DFT results

With PBE+D3(BJ), we obtain for a neutral S-on-Mo antisite in WMoS2Se2 (P3m1) (24-atom cell) (remark: doubtful: the moment doesn't fit the electron count, so bands are partly filled on this k-mesh) a net spin magnetisation per cell of 0.563 μB and a largest atomic spin magnetic moment of 0.058 μB.
Calculations on a neutral interstitial H atom in hcp osmium (under +1.5% of biaxial strain in the (0001) plane, 36-atom cell) with GGA-PBEsol yield a largest atomic shift in the host crystal of 0.039 Å.
Calculations on the (0 1 0) monoclinic calcium carbide-II surface (8.2 Å film) with PBE0@PBE yield a calculated lowest direct bandgap of 4.270 eV.
With rVV10, we obtain for a Cd dopant on a Sn site (site 2 of 2) in Ni3Cu3Sn2 (No. 6) (25% Cd) a N(E) within ~0.4 eV of E_F of 0.545 states/eV per atom.
With SevenNet-l3i5 (machine-learned potential), we obtain for the (11-20) NaBiTe2 surface (No. 166) (6.8 Å film) a surface energy σ of 0.42 J m-2.
With optB86b-vdW, we obtain for the (1 1 0) B1 rubidium hydride surface (8.4 Å film) a surface energy σ of 0.35 J m-2.
With GGA-PBEsol, we obtain for Hf2SiGeO8 (Immm) an electron band mass of 0.38 m0.
Calculations on a neutral O vacancy (site 8 of 8) in ordered Zr0.25Ti0.75O2 (No. 6) (24-atom cell, from the pure elements) with MACE-MPA-0 (machine-learned potential) (remark: doubtful) yield an energy of formation of 5.17 eV.
Calculations on a neutral Te vacancy (6-fold site) in Nb3Te4 (No. 176) (28-atom cell, Nb-rich) with GGA-PBEsol yield an energy of formation of 1.96 eV.
With r²SCAN, we obtain for the (10-10) KSnAs surface (No. 186) (10.7 Å film) a work function Φ of 3.07 eV.
With SCAN, we obtain for the (11-20) ordered PbS0.5Se0.5 surface (No. 156) (5.0 Å film) (remark: doubtful: it includes the strain energy of another functional's geometry) a surface energy σ of 0.16 J m-2.
With r²SCAN, we obtain for the (1 0 0) FeB-type hafnium monosilicide surface (No. 62) (13.8 Å film) a work function Φ of 2.68 eV.
With PBE+D3(BJ), we obtain for a sheet of LaYC2I2 (Cm) (2 layers) an average nearest-neighbour interatomic distance of 2.302 Å, a height difference Δz between the highest and lowest atoms of 17.78 Å and an average interlayer distance d of 10.58 Å.
With rev-vdW-DF2, we obtain for a neutral Ge vacancy (site 1 of 3) in ordered Sn0.25Ge0.75Se (No. 6) (32-atom cell, from the pure elements) an energy of formation of 1.49 eV.
With DFT-LDA, we obtain for a freestanding sheet of ordered In0.5Ga0.5Se (No. 8) (1 layer) (remark: doubtful) a CBM depth below vacuum of 4.62 eV.
Calculations on orthorhombic barium fluoride with PET-OMAD-S (machine-learned potential) yield a volume per atom of 17.6 Å³ per atom. Experimentally, BaF2 (Fm-3m) has a volume of 19.86 Å³/atom (diffraction).
With DFT-LDA, we obtain for Al2InGa9Se12 (No. 157) an electron band mass of 0.10 m0.
With HSE06@PBE, we obtain for ordered SnS0.5Se0.5 (No. 38) (remark: doubtful: the k-points may have missed a band edge, or a crossing of bands) a calculated lowest direct bandgap of 1.179 eV.
With GGA-PBEsol, we obtain for the (100) surface of In5PAs4 (I-4) (4.8 Å film) an average nearest-neighbour interatomic distance of 2.604 Å, a separation of the film's two opposite outermost atomic planes of 5.114 Å and a smallest interatomic separation of 2.462 Å.
Calculations on Pb substituting for Al in GaAlB4N6 (Cm) (1 in 6) with r²SCAN yield a substitution energy E_sub of 10.47 eV.
Calculations on the (0 0 1) NbW2Si6 surface (No. 12) (9.0 Å film) with GGA-PBE yield a surface energy σ of 2.51 J m-2.
Calculations on the (110) surface of LaH3 (Fm-3m) (5.9 Å film) with DFT-LDA yield a CBM depth below vacuum of 1.98 eV.
Calculations on a freestanding sheet of antimony selenide (Sb2Se3) (No. 62) (1 layer) with HSE06@PBE yield an E_vac − E_VBM of 5.48 eV. When Sb2Se3 (orthorhombic, Pbnm setting, Pnma) is measured, the ionisation energy is 5.13 eV ((100) face, XPS valence band edge and secondary electron cut-off).
With SevenNet-0 (machine-learned potential), we obtain for the (11-20) surface of ScAlN2 (P3m1) (10.0 Å film) a surface energy σ of 1.15 J m-2.
With GGA-PBEsol, we obtain for a film, in (100) orientation, of PdNi (about 13 Å thick ({111} on the underlying cubic axes), with Pt for the outermost Pd) a N(E) within ~0.2 eV of E_F of 1.704 states/eV per atom, a spin polarisation in the vicinity of the Fermi level of -74.16 % and a largest atomic spin magnetic moment of 0.875 μB.
With DFT-LDA, we obtain for Ca2ZnSn (Amm2) (remark: doubtful: it relaxed to a cell whose proportions differ from the given one's by over 8%) an incompressibility of 41 GPa.
Calculations on a freestanding sheet of BiSb5Se2Te7 (No. 8) (2 layers) with r2SCAN+D3(BJ) (remark: doubtful) yield a CBM depth below vacuum of 4.56 eV.
With GGA-PBEsol, we obtain for the (1 0 0) HfTiCSi surface (No. 31) (7.6 Å film) an average nearest-neighbour interatomic distance of 2.117 Å, a separation of the film's two opposite outermost atomic planes of 5.896 Å and a smallest interatomic separation of 1.930 Å.
Calculations on a freestanding sheet of B2CTe (No. 160) (4 layers) with DFT-LDA yield a N(E) within ~0.2 eV of E_F of 0.224 states/eV per atom.
Calculations on MoPt2 (Immm) with GGA-PBE (remark: doubtful: it includes the strain energy of another functional's geometry) yield an E_form of -0.36 eV atom⁻¹.
Calculations on Pd2Ni5 (C2/m) with revPBE yield a N(E) within ~0.2 eV of E_F of 1.517 states/eV per atom, a spin polarisation in the vicinity of the Fermi level of -76.72 % and a largest atomic spin magnetic moment of 0.705 μB.
Calculations on a sheet of Sn3GeSe8 (P-3m1) (1 layer) with r2SCAN+D3(BJ) yield a CBM depth below vacuum of 5.52 eV.